{"compound": "Ni3B", "space_group": "Pnma, orthorhombic", "expt.": "a = 5.227, b = 6.613, c = 4.39 Å (powder XRD, on the paper's own axes)", "method": "revTPSS", "a-axis lattice constant [Å]": 5.122, "b [Å]": 6.524, "c lattice constant [Å]": 4.320}
{"compound": "Ruddlesden-Popper Sr2TiO4", "space_group": "I4/mmm, tetragonal", "expt.": "a = 3.89, c = 12.609 Å (tetragonal Ruddlesden-Popper n=1, ceramic, powder XRD)", "method": "PBE", "a-axis lattice constant [Å]": 3.919, "c lattice constant [Å]": 12.656}
{"compound": "diaspore (AlO(OH))", "space_group": "Pnma, orthorhombic", "expt.": "a = 9.425 Å (Pbnm b is Pnma a, on the paper's own axes)", "method": "vdW-DF2", "a-axis lattice constant [Å]": 9.639, "b [Å]": 2.911, "c lattice constant [Å]": 4.524}
{"compound": "marcasite-type OsP2", "expt.": "a = 5.101, b = 5.902, c = 2.918 Å (on the paper's own axes)", "method": "BEEF-vdW", "a-axis lattice constant [Å]": 5.129, "b [Å]": 5.941, "c lattice constant [Å]": 2.952}
{"compound": "Na2ZnSn2S6", "space_group": "Fdd2, orthorhombic", "expt.": "a = 12.951, b = 23.58, c = 7.285 Å (293 K, diffraction, on the paper's own axes)", "method": "LAK", "a-axis lattice constant [Å]": 13.133, "b [Å]": 24.057, "c lattice constant [Å]": 7.304}
{"compound": "B2 ScAg", "space_group": "Pm-3m, cubic", "expt.": "a = 3.412 Å (CsCl type, 298 K)", "method": "HSE06", "a-axis lattice constant [Å]": 3.431}
{"compound": "Ca3WO6", "space_group": "P2_1/c, monoclinic", "expt.": "a = 5.54, b = 5.79 Å (powder XRD, on the paper's own axes)", "method": "optB88-vdW", "a-axis lattice constant [Å]": 5.535, "b [Å]": 5.828, "c lattice constant [Å]": 9.709, "lattice angle β [°]": 124.42}
{"compound": "Heusler Co2FeGe", "expt.": "a = 5.738 Å", "method": "PBE", "a-axis lattice constant [Å]": 5.738}
{"compound": "Cs2NaBiCl6", "space_group": "Fm-3m", "expt.": "a = 10.843 Å (298 K, diffraction)", "method": "rVV10", "a-axis lattice constant [Å]": 10.830}
{"compound": "La3CuGeSe7", "space_group": "P6_3, hexagonal", "expt.": "a = 10.62 Å (hexagonal)", "method": "LDA", "a-axis lattice constant [Å]": 10.535, "c lattice constant [Å]": 6.026}
{"compound": "Cs2AgBiBr6", "space_group": "Fm-3m, cubic", "expt.": "a = 11.271 Å (double perovskite)", "method": "revTPSS", "a-axis lattice constant [Å]": 11.352}
{"compound": "PbO-type FeTe", "expt.": "a = 3.821, c = 6.269 Å (tetragonal)", "method": "vdW-DF3-opt2", "a-axis lattice constant [Å]": 3.613, "c lattice constant [Å]": 6.434}